| formula | space group | case | method | remark | result | expt. |
|---|---|---|---|---|---|---|
| monoclinic AlSiTe₃ | C2/m, No. 12 | - | GW (G0W0@r2SCAN) | - | calculated smallest direct gap 1.989 eV | - |
| trigonal Al₃InSb₃As | P3m1, No. 156 | +1% biaxial strain in the (11-20) plane | r2SCAN | doubtful: the gap is so narrow that the bands may be crossed or inverted | calculated smallest direct gap 0.041 eV | - |
| rhombohedral sodium yttrium oxide (NaYO₂) | R-3m, No. 166 | - | evGW@r2SCAN | - | calculated smallest direct gap 7.257 eV | - |
| SnO | Pmn21 | +4.5% shear strain between [100] and [001] | HSE06+D3(BJ) | - | calculated smallest direct gap 2.760 eV | unstrained SnO (P4/nmm): smallest direct gap = 2.5 eV |
| monoclinic Ag₃ScAs₂O₈ | C2/m, No. 12 | +2.4% biaxial strain in the (100) plane, other dimensions held | DD-PBE0 | - | calculated smallest direct gap 3.372 eV | - |
| CaO2 | I4/mmm | at 12 GPa | v2-sregTM | - | calculated smallest direct gap 2.913 eV | - |
| rhombohedral BiBa₂SbO₆ | - | +1% biaxial strain in the (0001) plane | GW (G0W0@HSE06) | - | calculated smallest direct gap 4.495 eV; median energy of the optical transitions 9.135 eV | - |
| triclinic C₆H₆BIO₂ | P-1, No. 2 | at 0.5 GPa | optB88-vdW | - | calculated smallest direct gap 3.269 eV | - |
| delafossite CuYO₂ | R-3m, No. 166 | - | vdW-DF2 | - | calculated smallest direct gap 3.034 eV | - |
| monoclinic In₂BaO₄ | P2₁/m, No. 11 | -0.8% biaxial strain in the (100) plane | TPSSh | - | calculated smallest direct gap 3.421 eV | unstrained In2BaO4 (monoclinic, P21/c): band gap = 2.8 eV (powder, diffuse reflectance) |
| CaV2O6 | C2/m | -2.4% biaxial strain in the (001) plane | HSE06 | - | calculated smallest direct gap 4.644 eV; energy relative to the unstrained cell 5.407 meV/atom; mean in-plane stress, positive in tension -2.092 GPa | - |
| tetragonal Zr₂SrCaO₆ | I-42m, No. 121 | at 4 GPa | HSE06 | - | calculated smallest direct gap 5.437 eV | - |
| tetragonal Rb₂TeO₂F₄ | I4/m, No. 87 | -2.25% uniaxial strain along [100] | GW (G0W0@r2SCAN) | - | calculated smallest direct gap 7.478 eV; median energy of the optical transitions 17.57 eV | - |
| orthorhombic gallium(III) oxide (Ga₂O₃) | Pnma, No. 62 | - | HSE06+D3(BJ) | - | calculated smallest direct gap 3.464 eV | Ga2O3 (β, C2/m): smallest direct gap = 4.9 eV (ARPES) |
| monoclinic germanium(IV) fluoride (GeF₄) | C2/c, No. 15 | - | B3LYP | - | calculated smallest direct gap 8.442 eV | - |
| monoclinic Si₂H₂Cl₄ | P2₁/c, No. 14 | at 3 GPa | HSE06+D3 | - | calculated smallest direct gap 5.797 eV | - |